Crystal & Symmetry & Case & Theory & Remark & Result & observed \\
\hline
MnRhNiGe & No. 216 & - & PET-OMat-S (machine-learned potential) & without LO-TO splitting & highest-frequency Γ mode without LO–TO splitting 226 1/cm & - \\
LaTaO4 & No. 123 & lattice parameters set to LuTaO4 values & DFT-PBEsol & doubtful & harmonic mean of the directional hole effective masses 1.008 m_0 & - \\
Mg2Pb & Fm-3m & at 6 GPa & DFT (r2SCAN) & doubtful: the gap is so narrow that the bands may be inverted & electron effective mass 0.24 m_0 & Mg2Pb (Fm-3m) at ambient pressure: electron mass 0.04 m_e \\
ordered K0.5Li0.5TaO3 & No. 25 & - & MACE-MPA-0 (machine-learned potential) & - & volume 13.0 Å3/atom & - \\
ordered Cd0.5Hg0.5Se & No. 160 & - & DFT-PBEsol & - & volume 28.6 Å3/atom & - \\
BaPbNb2O6 & P4/mmm & - & DFT-PBEsol & - & a 4.054 Å; cell length c 8.121 Å; density ρ 7.795 g/cm³; mean NN distance 2.195 Å & - \\
Li2CoTiO4 & No. 12 & - & DFT-PBE & - & volume 9.2 Å3/atom & - \\
NaAuHg & No. 187 & - & SevenNet-0 (machine-learned potential) & - & second-order elastic constant C44 9.04 GPa; Poisson's ratio (Hill) 0.315; longitudinal sound velocity v_l (polycrystalline) 2.083 km s⁻¹; aggregate shear-wave velocity V_S 1.083 km s⁻¹; Θ_D (elastic) 126.5 K & - \\
alpha-Ga2O3 & - & - & DFT-PBE & - & a 5.066 Å; cell length c 13.64 Å; density ρ 6.160 g/cm³; mean NN distance 1.955 Å; minimum first-shell distance around Ga 1.955 Å; longest Ga bond length in the first coordination shell 2.108 Å & a = 4.982, c = 13.439 Å (corundum), density 6480 kg/m³ (α) \\
cubic ZrO2 & No. 225 & at 10 gigapascals & DFT-PBE & without LO-TO splitting & highest-frequency Γ mode without LO–TO splitting 582 1/cm & ZrO2 (monoclinic, P21/c) at ambient pressure: highest zone-centre phonon 753 cm⁻¹ (powder, Raman spectroscopy) \\
BiSbTe3 & R3m & - & PET-OMat-S+D3(BJ) (machine-learned potential) & - & ΔH_f -0.17 eV per atom & - \\
ordered Sn0.5Si0.5O2 & No. 3 & uniaxial strain ε = -1.5% along [100] & DFT (r2SCAN) & - & computed minimum direct band gap 2.877 eV & - \\
Ge7Si5 & No. 156 & - & DFT-PBE & - & a 3.978 Å; cell length c 19.48 Å; density ρ 4.035 g/cm³; mean NN distance 2.420 Å & - \\
MgO & No. 194 & - & rSCAN & - & computed minimum direct band gap 3.335 eV & MgO (rock-salt, Fm-3m): band gap 7.8 eV (approximate) \\
Cd2Sb2O7 & No. 12 & - & DFT-PBE & - & density ρ 5.367 g/cm³; mean NN distance 1.980 Å; a 6.670 Å; unit-cell edge length b 9.927 Å; cell length c 5.477 Å; β (conventional cell) 97.93 deg & - \\
MnFeCo6 & No. 123 & uniaxial strain ε = -2.4% along [110] & MACE-MPA-0 (machine-learned potential) & - & volume 11.2 Å3/atom & - \\
HfZrTiN3 & No. 107 & biaxially strained by +1.5% in the (100) plane & SevenNet-l3i5 (machine-learned potential) & - & strain energy 6.437 meV per atom; average in-plane stress (tensile positive) 6.008 GPa & - \\
ordered Sn0.0625Ge0.5625Si0.375 & No. 156 & uniaxial strain ε = +0.5% along [0001] & PET-MAD-S 1.6 (machine-learned potential) & - & strain energy 0.340 meV per atom; applied uniaxial stress (σ > 0 for tension) 0.820 GPa & - \\
Zr2Sn3Se10 & No. 12 & biaxially strained by +2% in the (100) plane & PBE+D3(BJ) & - & volume 25.7 Å3/atom & - \\
TaVO5 & P2/m & - & DFT-PBEsol & - & computed minimum direct band gap 1.029 eV & - \\
YTaO4 & P-4m2 & at 7.5 GPa & GW (G0W0 from PBE) & - & computed minimum direct band gap 4.203 eV & YTaO4 (C2/c) at ambient pressure: optical gap 5.0 eV (single crystal, absorption edge from Tauc plots of polarized transmittance) \\
LaPrCF & No. 160 & - & SevenNet-l3i5 (machine-learned potential) & - & volume 19.9 Å3/atom & - \\
CdZnW2O8 & P2 & - & PET-OMat-S (machine-learned potential) & - & volume 12.4 Å3/atom & - \\
ordered Zr0.25Ti0.75N & No. 166 & biaxially strained by +1.5% in the (0001) plane & DFT-PBE & - & average DOS within approximately ±0.2 eV of the Fermi level 0.423 states/eV per atom; strain energy 6.676 meV per atom; average in-plane stress (tensile positive) 6.956 GPa & - \\